First-principles data

zinc blende ZnO, -1.5% biaxial strain in the (111) plane, other dimensions held
functional: PET-OMat-S (machine-learned potential)
remark: without LO-TO splitting
ω_max(Γ): 387 cm⁻¹
experiment: unstrained ZnO (P63mc): highest zone-centre phonon = 551.7 cm⁻¹ (single crystal, 10 K, inelastic neutron scattering)